[r2SCAN] TaAlSrBaO6 in F-43m: cell volume per atom = 12.2 A^3/atom
[PBEsol] Bi3O4F in I23: cell volume per atom = 16.6 A^3/atom
[r2SCAN] LiAl2TaW2N6 in Cmc21: cell volume per atom = 10.1 A^3/atom
[r²SCAN+rVV10] PdBi10O9Br10 in P-4: cell volume per atom = 21.6 A^3/atom
[r2SCAN] KNa3GeNb2TeO12 in R3: cell volume per atom = 11.5 A^3/atom
[HSE06] Al2ZnGeAs4 in I-42m: cell volume per atom = 22.8 A^3/atom
[r²SCAN+rVV10] Sn2RbAs2 in P-3m1: cell volume per atom = 30.3 A^3/atom
[r²SCAN+U] VMnCuO4 in Cmcm: cell volume per atom = 11.6 A^3/atom; vs measured: volume = 11.67 Å³/atom (293 K, diffraction)